Computed values

We ran HSE06 on ilmenite-type CaPbO₃ and found that its cell volume per atom is 14 Å³/atom.

When LaIr3B2 (space group P6/mmm) is calculated with r2SCAN+rVV10, the formation energy from the elements is -0.7 eV/atom.

We ran r2SCAN on CsCo₄P₃ (space group P4mm) and found that its formation energy from the elements is -0.5 eV/atom.

We ran Boltzmann equation in PET-MAD, on a structure that the potential relaxed and DFT didn't on AgIn₂S₃Br (space group Ima2) (temperature: 300) and found that its direction-averaged lattice thermal conductivity at 300 K from the phonon BTE with a machine-learning interatomic potential is 1.10 W m⁻¹ K⁻¹, its maximum directional lattice thermal conductivity κ_lat at T = 300 K (BTE with MLIP force constants) is 1.23 W m⁻¹ K⁻¹, its MLIP-BTE phonon thermal conductivity at 300 K, minimised over all directions is 0.96 W m⁻¹ K⁻¹, its κL,max/κL,min at 300 K (MLIP, BTE) is 1.28, its κL,avg (300 K, isotopically pure, BTE, MLIP) is 1.10 W m⁻¹ K⁻¹ and its avg. phonon linewidth/frequency (300 K, BTE, ML potential) is 5.2 %.

We ran HSE06 on TlSnCl₃ (space group Cmc2₁) and found that its theoretical VBM–CBM gap is 3.0 eV.

We ran HSE06 on K3LiTi2O6 (space group C2/m) and found that its formation energy from the elements is -2.4 eV/atom.

Experimentally, AgBiTe2 (P-3m1) has a volume of 29.89 Å³/atom (diffraction). We ran r2SCAN+D4 on AgBiTe₂ (space group Fdd2) and found that its cell volume per atom is 30 Å³/atom.

We ran r2SCAN+rVV10 on CsZnSb (space group P6₃/mmc) and found that its density is 4.97 g/cc, its energy relative to competing phases is -80 meV atom⁻¹ and its cohesive energy Ec is 2.26 eV/atom.